{"formula": "ScGe2SbTe5", "sg": "#156", "xc": "rev-vdW-DF2", "cell volume per atom [Å^3/atom]": 29.2}
{"formula": "ZrGe3O8", "sg": "#12", "xc": "DFT-PBEsol", "density [g/cm3]": 5.909, "mean nearest-neighbour distance [angstrom]": 1.914, "cell parameter a [angstrom]": 8.989, "cell parameter along the b axis [angstrom]": 6.019, "lattice parameter c [angstrom]": 4.543, "cell angle beta (conventional cell) [deg]": 91.27}
{"formula": "TaNb3C2N2", "sg": "Pmm2", "case": "+1.5% biaxial strain in the (001) plane", "xc": "DFT-PBEsol", "electronic density of states near the Fermi level (within about 0.2 eV) [states/eV per atom]": 0.550, "ΔE vs. the undeformed cell [meV per atom]": 10.65, "mean in-plane normal stress in the tension-positive convention [GPa]": 10.33}
{"formula": "Ge2CO2", "sg": "I-4m2", "xc": "PBE0@PBE", "calculated E_gap [eV]": 3.48}
{"formula": "Ag2PbPBr", "sg": "#65", "xc": "DFT-r2SCAN", "formation enthalpy [eV atom⁻¹]": 0.02}
{"formula": "BaSnZrNbO6", "sg": "P4mm", "xc": "DFT (LDA)", "electronic density of states near the Fermi level (within about 0.2 eV) [states/eV per atom]": 0.267}
{"formula": "NaLi5P2", "sg": "P3m1", "case": "-1% biaxial strain in the (0001) plane", "xc": "GW (G0W0@PBE)", "calculated Eg^dir [eV]": 2.447}
{"formula": "AsSbSTe2", "sg": "#160", "xc": "PET-OMat-S+D3(BJ) (machine-learned potential)", "remark": "without LO-TO splitting", "highest-frequency Γ mode without LO–TO splitting [cm⁻¹]": 207}
{"formula": "LiBPbO4", "sg": "I-4", "xc": "DFT-PBEsol", "remark": "without LO-TO splitting", "highest-frequency Γ mode without LO–TO splitting [cm⁻¹]": 913}
{"formula": "LaCoO3", "sg": "#74", "xc": "PET-OMat-S (machine-learned potential)", "cell volume per atom [Å^3/atom]": 11.5, "measured": "LaCoO3 (Pm-3m): volume 11.15 Å³/atom (diffraction)"}
{"formula": "PbSi3C2Ge2", "sg": "#156", "xc": "DFT-PBEsol", "cell volume per atom [Å^3/atom]": 17.4}
{"formula": "CuSe", "sg": "#225", "xc": "PBEsol+D3(BJ)", "remark": "doubtful: it includes the strain energy of another functional's geometry", "energy relative to the P63/mmc phase [meV per atom]": -130.2}
{"formula": "Sn2BiTaO6", "sg": "#25", "case": "same cell size and shape as Pb2BiTaO6", "xc": "r2SCAN+rVV10", "mean nearest-neighbour distance [angstrom]": 2.059, "mean bond length between the Sn site and its 6 nearest neighbours [angstrom]": 2.536}
{"formula": "ordered Hf0.5Zr0.5O2", "sg": "#115", "case": "strained +2.25% in shear between [110] and [001]", "xc": "DFT-PBE", "ΔE vs. the undeformed cell [meV per atom]": 0.023, "shearing stress [GPa]": 0.061}
{"formula": "NiO2", "sg": "#166", "case": "-1.2% (0001) biaxial strain", "xc": "DFT (LDA)", "electron band mass [mₑ]": 0.92}
{"formula": "skutterudite RhSb3", "xc": "DFT-r2SCAN", "frequency of the lowest Γ-point optical mode (negative values denote imaginary frequencies) [cm⁻¹]": 80.59}
{"formula": "YTaO4", "sg": "#12", "xc": "PET-OMAD-S (machine-learned potential)", "cell volume per atom [Å^3/atom]": 15.1, "measured": "YTaO4 (P2/c): volume 12.22 Å³/atom (diffraction)"}
{"formula": "L12 Fe3Pt", "case": "-1% (001) biaxial strain", "xc": "CHGNet 0.3.0 (machine-learned potential)", "cell volume per atom [Å^3/atom]": 13.0, "measured": "unstrained Fe3Pt (Pm-3m): volume 12.97 Å³/atom (diffraction)"}
{"formula": "rock-salt TmN", "case": "strained +3.6% in shear between [001] and [110]", "xc": "DFT-PBE", "electronic density of states near the Fermi level (within about 0.2 eV) [states/eV per atom]": 3.514, "average Fermi velocity [10⁵ m/s]": 0.723, "spin polarization P close to the Fermi level [%]": -92.88, "largest atomic spin magnetic moment [μ_B]": 1.713, "ΔE vs. the undeformed cell [meV per atom]": 6.404, "shearing stress [GPa]": 4.020}
{"formula": "ZrNb5N6", "sg": "#65", "xc": "DFT-r2SCAN", "cell volume per atom [Å^3/atom]": 11.0}
{"formula": "Nb2TiN3", "sg": "#10", "xc": "revTPSS", "calculated E_gap [eV]": 0.00}
{"formula": "ordered Hf0.25Zr0.75S2", "sg": "#215", "xc": "TASK", "remark": "doubtful", "reciprocal of the direction-averaged inverse hole effective mass [mₑ]": 1.174}
{"formula": "K5NCl2", "sg": "#123", "xc": "revPBE", "cell volume per atom [Å^3/atom]": 34.8}
{"formula": "yavapaiite-type BaMoP2O8", "xc": "DFT-PBEsol", "cell parameter a [angstrom]": 8.370, "cell parameter along the b axis [angstrom]": 5.268, "lattice parameter c [angstrom]": 7.726, "density [g/cm3]": 4.136, "mean nearest-neighbour distance [angstrom]": 1.678, "cell angle beta (conventional cell) [deg]": 93.94, "measured": "a = 8.178, b = 5.278, c = 7.802 Å (2 K, high-resolution neutron powder diffraction, on the paper's own axes)"}
{"formula": "In2BiSe4", "sg": "#126", "xc": "SevenNet-l3i5 (machine-learned potential)", "cell volume per atom [Å^3/atom]": 32.4}
{"formula": "ordered ZnTe0.5Se0.5", "sg": "#187", "xc": "SevenNet-l3i5 (machine-learned potential)", "remark": "without LO-TO splitting", "highest-frequency Γ mode without LO–TO splitting [cm⁻¹]": 252}
{"formula": "LaYCr2O6", "sg": "#146", "case": "P = 5 GPa", "xc": "LDA+U", "calculated E_gap [eV]": 2.88}
{"formula": "VSnSe4", "case": "nanosheet", "xc": "WC", "work function [eV]": 5.42}
{"formula": "ordered Mg0.25Cd0.5Zn0.25O", "sg": "#47", "xc": "MACE-MPA-0 (machine-learned potential)", "frequency of the lowest Γ-point optical mode (negative values denote imaginary frequencies) [cm⁻¹]": -95.15}
{"formula": "ordered In0.5Al0.5Sb", "sg": "#115", "case": "P = 4 GPa", "xc": "DFT (LDA)", "calculated E_gap [eV]": 0.76}
{"formula": "Be3SbBi", "sg": "Pmm2", "xc": "DFT-PBE", "density [g/cm3]": 5.967, "mean nearest-neighbour distance [angstrom]": 2.507, "cell parameter a [angstrom]": 4.038, "cell parameter along the b axis [angstrom]": 4.061, "lattice parameter c [angstrom]": 6.072, "mean bond length between the Sb site and its 6 nearest neighbours [angstrom]": 2.509}
{"formula": "CeLaTe6", "case": "nanosheet, in-plane strain: +1%, biaxial", "xc": "DFT-HSE06", "calculated E_gap [eV]": 0.00}